Calculations on CoPd (Pm$\bar{3}$m, No. 221) with rSCAN yield a magnetic moment per atom of 1.20 μB per atom. Measurements on CoPd (alloy, Fm-3m) find a saturation moment per atom of 1.165 μB (magnetic induction).
With r2SCAN, we obtain for Fe$_5$Co$_4$Pd (P4/mmm, No. 123) a magnetic moment per atom of 2.29 μB per atom.
With LDA, we obtain for NbCo2Ge (Fm-3m) (at 8 GPa) a magnetic moment per atom of 0.32 μB per atom.
Calculations on Mn$_6$Pt$_5$Cu (Pmmm, No. 47) with PBE yield a magnetic moment per atom of 2.13 μB per atom.
With PBE, we obtain for BaLaFe$_2$O$_6$ (Fm$\bar{3}$m, No. 225) a magnetic moment per atom of 0.67 μB per atom.
With PBE, we obtain for ZrCo4Ga4Al4 (I4/mmm) a magnetic moment per atom of 0.00 μB per atom.
With PBEsol, we obtain for Fe2Mn3Ni3 (P-4m2) (on the lattice of Fe2Pt3Ni3) a magnetic moment per atom of 2.23 μB per atom.
With PBEsol, we obtain for Ru2Co3Ni3 (P-4m2) (on the lattice of Fe2Co3Ni3) a magnetic moment per atom of 0.54 μB per atom.
With PBEsol, we obtain for In2FeAlO6 (C2/m) (remark: doubtful) a magnetic moment per atom of 0.21 μB per atom.
Calculations on Eu$_3$FeO (Pm$\bar{3}$m, No. 221) (-2% biaxial strain parallel to (110)) with PBE yield a magnetic moment per atom of 4.74 μB per atom.
With HSEsol, we obtain for WVS4 (P-6m2) (+3% biaxial strain in the (10-10) plane) a magnetic moment per atom of 0.17 μB per atom.
Calculations on BaMn$_2$Sb$_2$ (I4/mmm, No. 139) (uniaxial [110] strain of +2.4%) with PBE (remark: not the ground state) yield a magnetic moment per atom of 1.43 μB per atom.
With r2SCAN, we obtain for MgMn$_3$S$_4$ (P$\bar{4}$m2, No. 115) a magnetic moment per atom of 0.00 μB per atom.
With LDA, we obtain for Fe2CoPt2 (I4mm) a magnetic moment per atom of 1.57 μB per atom.
Calculations on CuF$_2$ (Pbca, No. 61) with r²SCAN+D3(BJ) yield a magnetic moment per atom of 0.00 μB per atom.
Calculations on VTaO$_4$ (P$\bar{4}$m2, No. 115) (at 3 GPa) with PBEsol yield a magnetic moment per atom of 0.33 μB per atom.
With PBE, we obtain for TiNbCo$_4$ (Pmma, No. 51) (+2.4% biaxial strain parallel to (010), zero out-of-plane strain) a magnetic moment per atom of 0.27 μB per atom.
Calculations on RuCoNi2 (R-3m) with PBE yield a magnetic moment per atom of 0.64 μB per atom.
Calculations on Cr$_3$Se$_4$ (C2/m, No. 12) (at the lattice parameters of Ni$_3$Se$_4$) with PBE yield a magnetic moment per atom of 1.14 μB per atom.
With PBEsol, we obtain for PdNi6 (Immm) (+0.8% biaxial strain in the (010) plane) a magnetic moment per atom of 0.60 μB per atom.
Calculations on a two-dimensional structure of NiIBr (strained +2% along both in-plane axes) with PBE yield a magnetic moment per atom of 0.67 μB per atom.
With r2SCAN, we obtain for Rb3CoNiO4 (Cmcm) a magnetic moment per atom of 0.22 μB per atom.
Calculations on B2 CoAl (Pm$\bar{3}$m, No. 221) with LDA (remark: doubtful) yield a magnetic moment per atom of 0.00 μB per atom.
Calculations on Zn$_2$Mn$_2$N (Cmmm, No. 65) with AM05 yield a magnetic moment per atom of 0.00 μB per atom.
Calculations on H$_2$NiSeO$_5$ (C2/c, No. 15) with RPBE+U yield a magnetic moment per atom of 0.22 μB per atom.
Calculations on Fe$_5$ZnO$_8$ (F$\bar{4}$3m, No. 216) (uniaxial [110] strain of -2.4%) with PBE yield a magnetic moment per atom of 1.00 μB per atom. As measured, unstrained Zn0.5Fe2.5O4 (alloy, spinel, Fd-3m) has a saturation moment per atom of 0.829 μB.
With PBE, we obtain for V$_3$Re$_2$B (P4$_1$32, No. 213) a magnetic moment per atom of 0.00 μB per atom.
With PBEsol, we obtain for NiPt$_6$Ge (P4/mmm, No. 123) a magnetic moment per atom of 0.00 μB per atom.
Calculations on Co3Pd (P-6m2) (on the lattice of Co3Cu) with PBE yield a magnetic moment per atom of 1.30 μB per atom.
With MS2, we obtain for Mn$_3$FeP$_4$ (Pm, No. 6) a magnetic moment per atom of 0.60 μB per atom.
Calculations on Fe$_6$GaSn (P$\bar{6}$m2, No. 187) (spins antiparallel between neighbouring (0001) planes) with r2SCAN yield a magnetic moment per atom of 0.09 μB per atom.
With r2SCAN, we obtain for NaAlCrO4 (P213) a magnetic moment per atom of 0.28 μB per atom.